{"compound": "LaAlTa2O8", "space_group": "Cm", "system": "neutral antisite Al on the Ta sublattice (AlTa) (site 2 of 2), supercell size: 24 atoms", "method": "HSE06", "calculated largest gap near EF [eV]": 3.345, "calculated HOMO-LUMO gap [eV]": 1.355}
{"compound": "MgScNi4", "space_group": "F-43m", "system": "neutral antisite Sc on the Ni sublattice (ScNi), 24 atoms per supercell, pure elements as reference", "method": "r2SCAN", "E_form [eV]": 1.05}
{"compound": "Mg3ZnIn2", "space_group": "P4/mmm", "method": "MACE-MPA-0 (machine-learned potential)", "G_Hill [GPa]": 13.40, "Hill Young's modulus EH [GPa]": 36.24, "C11 [GPa]": 58.64, "C12 [GPa]": 27.03, "C13 [GPa]": 36.12, "C33 [GPa]": 52.35}
{"compound": "Au2Sn3", "space_group": "P63/mmc", "method": "HSE06", "calculated Eg [eV]": 0.00}
{"compound": "wolframite-type NiMoO4", "space_group": "P2/c", "observed": "band gap 1.7 eV (polycrystal, 295 K, optical reflectance edge); NiMoO4 (C2/m): ordered moment 1.62 μB (for Ni, 1.5 K, neutron powder diffraction)", "method": "SCAN0", "remark": "not the ground state", "calculated largest gap near EF [eV]": 4.147, "calculated HOMO-LUMO gap [eV]": 4.147, "largest atomic spin magnetic moment [μB]": 1.765}
{"compound": "NbW", "space_group": "Amm2", "system": "(010) surface, 11.2 Å film", "method": "SevenNet-l3i5 (machine-learned potential)", "surface energy [J m-2]": 3.22}
{"compound": "MnFePt3Ni3", "space_group": "P-4m2", "method": "r2SCAN", "electronic DOS in a window of about ±0.4 eV centered on the Fermi energy [states/eV per atom]": 0.474, "near-EF spin polarization [%]": -31.41, "largest atomic spin magnetic moment [μB]": 3.991}
{"compound": "Ta4FeP", "space_group": "P4/mcc", "system": "W substituting for Ta, 1 in 16", "method": "r2SCAN", "energy of substitution [eV]": 0.52}
{"compound": "CaHfZrIr2", "space_group": "I-4m2", "method": "LDA", "electronic DOS in a window of about ±0.4 eV centered on the Fermi energy [states/eV per atom]": 0.637, "ΔH_mix relative to CaHf2Ir2 (I4/mmm) and CaZr2Ir2 (I4/mmm) [meV atom⁻¹]": 2.079}
{"compound": "IrRh (110)", "space_group": "Pmmn", "system": "thickness t = 11.0 Å", "method": "r2SCAN+SOC", "electronic DOS in a window of about ±0.2 eV centered on the Fermi energy [states/eV per atom]": 1.213}
{"compound": "Zr4Ag", "space_group": "I4/mmm", "system": "neutral interstitial Zr (Zr_i), Zr-rich case, periodic cell with 25 atoms", "method": "HSE06", "remark": "doubtful: it includes the strain energy of another functional's geometry", "E_form [eV]": 4.04}
{"compound": "Ru2Co3", "space_group": "C2/m", "method": "r2SCAN", "electronic DOS in a window of about ±0.2 eV centered on the Fermi energy [states/eV per atom]": 0.938, "near-EF spin polarization [%]": -2.27, "largest atomic spin magnetic moment [μB]": 1.999}
{"compound": "Sr2AgO2Br", "space_group": "R-3m", "system": "substitutional Hg on the Ag site (HgAg), 1-in-4 replacement", "method": "LDA", "cell spin magnetic moment [μB]": 0.993, "largest atomic spin magnetic moment [μB]": 0.219}
{"compound": "In4SbTe3", "space_group": "I4/mmm", "system": "Se substituting for Te (site 2 of 2), 1 in 12", "method": "r2SCAN+D3(BJ)-ATM+SOC", "remark": "doubtful: it includes the strain energy of another functional's geometry", "energy of substitution [eV]": -0.33}
{"compound": "Ga2Te5", "space_group": "Cmc2_1", "system": "free-standing 2D crystal, 2-layer slab", "method": "rVV10", "cleaving energy [J m-2]": 0.40}
{"compound": "Al4CO4", "space_group": "Cmc2_1", "observed": "formation enthalpy -2303 kJ/mol (powder, 298.15 K, vapour pressure measurements)", "method": "optB88-vdW", "remark": "doubtful: it includes the strain energy of another functional's geometry", "ΔHf [eV per atom]": -2.50}
{"compound": "Ba2In7Al", "space_group": "C222", "system": "substitutional Hg on the In site (HgIn) (site 1 of 5), 1-in-21 replacement", "method": "r2SCAN+SOC", "electronic DOS in a window of about ±0.4 eV centered on the Fermi energy [states/eV per atom]": 0.277}
{"compound": "HfPd3", "space_group": "Pm-3m", "method": "rMS-RPBEl", "remark": "doubtful: the average over energy may be far from the value at the Fermi level itself, and can even change the other way", "electronic DOS in a window of about ±0.4 eV centered on the Fermi energy [states/eV per atom]": 0.418}
{"compound": "LaYPd6", "space_group": "P4/mmm", "system": "substitutional Zr on the Y site (ZrY), 1-in-4 replacement", "method": "PBEsol", "remark": "doubtful", "energy of substitution [eV]": -0.12}
{"compound": "Ba3WO6", "space_group": "P2_1/c", "method": "PET-OMat-S (machine-learned potential)", "B0 [GPa]": 93}
{"compound": "In5AsSb4", "space_group": "Cm", "system": "neutral Sb vacancy (site 1 of 4), 30-atom cell, from the pure elements", "method": "HSE06", "remark": "doubtful: it includes the strain energy of another functional's geometry", "E_form [eV]": 2.80}
{"compound": "TiTa2NbC4", "space_group": "P4mm", "system": "substitutional Zr on the Ta site (ZrTa) (site 1 of 2), 1-in-8 replacement", "method": "r2SCAN", "a-axis lattice constant [Å]": 3.152, "unit cell dimension c [Å]": 8.897, "avg. dopant–NN distance (6 neighbors) [Å]": 2.267, "volume change per atom [%]": 1.043}
{"compound": "Y2NCl3", "space_group": "Pbcn", "system": "neutral vacancy on the Cl sublattice (VCl) (8-fold site), 24 atoms per supercell, pure elements as reference", "method": "r2SCAN+rVV10", "remark": "doubtful", "E_form [eV]": 4.86}
{"compound": "TiPdAl", "space_group": "P6_3/mmc", "system": "neutral antisite Ti on the Pd sublattice (TiPd), supercell size: 36 atoms", "method": "r2SCAN", "avg. 1NN radial relaxation around the defect (+ outward, − inward) [Å]": 0.036, "greatest distance moved by any host atom [Å]": 0.157}
{"compound": "RhSbSe4", "space_group": "C2/m", "system": "sheet, 4 layers", "method": "N12", "CBM depth below vacuum [eV]": 4.52}
{"compound": "ScVAu4", "space_group": "P4/mmm", "system": "neutral antisite Au on the Sc sublattice (Au_Sc), supercell size: 24 atoms", "method": "PBEsol", "electronic DOS in a window of about ±0.4 eV centered on the Fermi energy [states/eV per atom]": 0.613, "near-EF spin polarization [%]": 24.82, "cell spin magnetic moment [μB]": 6.603, "largest atomic spin magnetic moment [μB]": 1.627}
{"compound": "LaNiGe (100)", "space_group": "P4/nmm", "system": "thickness t = 8.4 Å", "method": "r2SCAN", "electronic DOS in a window of about ±0.2 eV centered on the Fermi energy [states/eV per atom]": 0.768}
{"compound": "Ba2Cu2Cd2S5", "space_group": "C2/m", "system": "(100) surface, 6.6 Å film", "method": "BEEF-vdW", "ionization energy [eV]": 3.67}
{"compound": "Mn2GeBr6", "space_group": "C2/m", "system": "substitutional Te on the Br site (TeBr) (next to 2 Ge and 1 Mn), 1-in-24 replacement", "method": "r2SCAN+rVV10", "a-axis lattice constant [Å]": 16.67, "lattice constant b [Å]": 3.899, "unit cell dimension c [Å]": 7.840, "avg. dopant–NN distance (3 neighbors) [Å]": 2.769, "volume change per atom [%]": 0.532}
{"compound": "MgIn2GeO6", "space_group": "R3", "system": "P substituting for O (site 2 of 2), 1 in 24", "method": "LDA", "calculated largest gap near EF [eV]": 0.400, "calculated HOMO-LUMO gap [eV]": 0.400}
{"compound": "C15 Laves phase BaPt2", "system": "substitutional Fe on the Pt site (FePt), 1-in-16 replacement", "method": "r2SCAN+rVV10", "electronic DOS in a window of about ±0.4 eV centered on the Fermi energy [states/eV per atom]": 0.493, "near-EF spin polarization [%]": -18.63, "cell spin magnetic moment [μB]": 2.731, "largest atomic spin magnetic moment [μB]": 3.177}
{"compound": "Mg4SeTe3 (11-20)", "space_group": "R3m", "system": "thickness t = 4.5 Å", "method": "PBEsol", "calculated Eg (direct) [eV]": 2.921}